MnTcO3 (C2/c) by r²SCAN+U -> largest atomic moment 4.05 μB, magnetisation 0.00 T, lead of parallel spins over the best other order -164 meV per magnetic atom
NiFeF5 (C2) by r²SCAN+U -> largest atomic moment 3.99 μB, magnetisation 0.00 T, lead of parallel spins over the best other order -60 meV per magnetic atom
NiSe (Pca21) by DFT (r2SCAN) -> largest atomic moment 1.08 μB, magnetisation 0.00 T, lead of parallel spins over the best other order -42 meV per magnetic atom
NpIr2Si2 (I4/mmm, no. 139) by DFT-PBE -> largest atomic moment 3.53 μB, magnetisation 0.00 T, size of the spin polarisation at Fermi level 0.0 %, lead of parallel spins over the best other order -18 meV per magnetic atom
Ni2PdO3 (P-3m1, no. 164) by r²SCAN+U -> largest atomic moment 1.63 μB, magnetisation 0.00 T
CrVO3 (P1, no. 1) by r²SCAN+rVV10 -> largest atomic moment 2.34 μB, magnetisation 0.00 T, lead of parallel spins over the best other order -53 meV per magnetic atom
TaCrP (Pnma, no. 62) by DFT (r2SCAN) -> largest atomic moment 1.69 μB, magnetisation 0.52 T, size of the spin polarisation at Fermi level 2 %, lead of parallel spins over the best other order 40 meV per magnetic atom
orthorhombic TbCrO3 by r²SCAN+U (remark: 4f moments left out) -> largest atomic moment 2.37 μB, magnetisation 0.00 T, lead of parallel spins over the best other order -28 meV per magnetic atom; vs lab value: ordered moment 8.38 μB (for Tb, neutron diffraction)
Co7Al (Fm-3m, no. 225) by DFT (r2SCAN) -> largest atomic moment 1.94 μB, magnetisation 1.53 T, size of the spin polarisation at Fermi level 68 %, lead of parallel spins over the best other order 135 meV per magnetic atom
Li4Cr2TcO7 (P-1, no. 2) by r²SCAN+rVV10 -> largest atomic moment 2.31 μB, magnetisation 0.00 T, lead of parallel spins over the best other order -107 meV per magnetic atom
KCoF3 (P4/mmm) by DFT-PBE -> largest atomic moment 2.49 μB, magnetisation 0.00 T, size of the spin polarisation at Fermi level 0.0 %; vs lab value: ordered moment 3.33 μB (powder, for Co, neutron diffraction)
Eu9O6N2Cl2 (R-3m, no. 166) by DFT-PBE -> largest atomic moment 6.60 μB, magnetisation 2.02 T, size of the spin polarisation at Fermi level 98 %, lead of parallel spins over the best other order 0.0 meV per magnetic atom
Cs3Co2O5 (Cm) by r²SCAN+U (remark: the magnetic order is undecided) -> largest atomic moment 2.87 μB, magnetisation 0.05 T, lead of parallel spins over the best other order -287 meV per magnetic atom
Mn3Cu3GeAs2 (Pmmn) by DFT (r2SCAN) -> largest atomic moment 3.92 μB, magnetisation 0.00 T, size of the spin polarisation at Fermi level 0.0 %, lead of parallel spins over the best other order -141 meV per magnetic atom
Fe2Ge2O7 (C2/m, no. 12) by hybrid DFT (HSE06) -> largest atomic moment 4.01 μB, magnetisation 0.00 T, lead of parallel spins over the best other order -47 meV per magnetic atom
CsNiF3 (Pm-3m, no. 221) by r²SCAN+U -> largest atomic moment 1.77 μB, magnetisation 0.00 T, lead of parallel spins over the best other order -49.9 meV per magnetic atom; vs lab value: CsNiF3 (P63/mmc): ordered moment 2.26 μB (for Ni, neutron diffraction); CsNiF3 (phase not stated): saturation moment per atom 0.12 μB (4.2 K, not the form ordering near 2.7 K)
CrCl2 (P21/c, no. 14) by r²SCAN+rVV10 -> largest atomic moment 3.40 μB, magnetisation 0.00 T, lead of parallel spins over the best other order -29 meV per magnetic atom; vs lab value: CrCl2 (Pnnm): ordered moment 3.68 μB (for Cr, 4.2 K)
Mn5O8 (F-43m, no. 216) by DFT-PBE -> largest atomic moment 3.64 μB, magnetisation 0.42 T, size of the spin polarisation at Fermi level 99 %, lead of parallel spins over the best other order -57 meV per magnetic atom; vs lab value: Mn5O8 (C2/m): ordered moment 2.4 μB (for Mn, 9 K, neutron powder diffraction)
Fe(OH)3·H2O (Pc, no. 7) by r²SCAN+U+rVV10 -> largest atomic moment 4.00 μB, magnetisation 0.00 T, lead of parallel spins over the best other order -93 meV per magnetic atom
Ba2MnHg2As2O2 (I4/mmm) by DFT (r2SCAN) -> largest atomic moment 4.08 μB, magnetisation 0.00 T, size of the spin polarisation at Fermi level 0.0 %, lead of parallel spins over the best other order -6.1 meV per magnetic atom
La2MnPtO6 (P21/c) by r²SCAN+U -> largest atomic moment 4.06 μB, magnetisation 0.00 T, lead of parallel spins over the best other order -27.3 meV per magnetic atom
V2Se2S (C2/m, no. 12) by DFT (r2SCAN) -> largest atomic moment 1.90 μB, magnetisation 0.00 T, size of the spin polarisation at Fermi level 0.0 %, lead of parallel spins over the best other order -15 meV per magnetic atom
Sr3FeOsO7 (I4mm, no. 107) by r²SCAN+U -> largest atomic moment 3.84 μB, magnetisation 0.00 T
Ta4FeGe (P4/mcc, no. 124) by DFT (r2SCAN) -> largest atomic moment 1.46 μB, magnetisation 0.00 T, size of the spin polarisation at Fermi level 0.0 %, lead of parallel spins over the best other order -16 meV per magnetic atom
Eu(PF6)Br (R3m, no. 160) by r²SCAN+rVV10 (remark: the magnetic order is undecided) -> largest atomic moment 6.81 μB, magnetisation 0.56 T, lead of parallel spins over the best other order 0.0 meV per magnetic atom
Li3La3HgTl2 (P-62m, no. 189) by DFT (r2SCAN) -> largest atomic moment 0.11 μB, magnetisation 0.08 T, size of the spin polarisation at Fermi level 3 %, lead of parallel spins over the best other order 8 meV per magnetic atom
AgCaO2 (C2/m) by DFT (r2SCAN) -> largest atomic moment 0.41 μB, magnetisation 0.00 T, lead of parallel spins over the best other order -13 meV per magnetic atom
FeZn (P4/mmm, no. 123) by DFT-PBE -> largest atomic moment 2.42 μB, magnetisation 1.07 T, size of the spin polarisation at Fermi level 24 %, lead of parallel spins over the best other order 65 meV per magnetic atom
AgCuFeF6 (C2, no. 5) by DFT (r2SCAN) -> largest atomic moment 3.94 μB, magnetisation 0.38 T
Fe2Ga2S5 (P63/mmc, no. 194) by r²SCAN+rVV10 -> largest atomic moment 3.32 μB, magnetisation 0.00 T, size of the spin polarisation at Fermi level 0.0 %
LiFe2Be3 (P63/mmc, no. 194) by DFT-PBE -> largest atomic moment 2.08 μB, magnetisation 0.81 T, size of the spin polarisation at Fermi level 2 %, lead of parallel spins over the best other order 99 meV per magnetic atom
ordered Rb0.5K0.5F2 (P4/nbm, no. 125) by PBE0 -> largest atomic moment 0.48 μB, magnetisation 0.21 T, lead of parallel spins over the best other order 0.0 meV per magnetic atom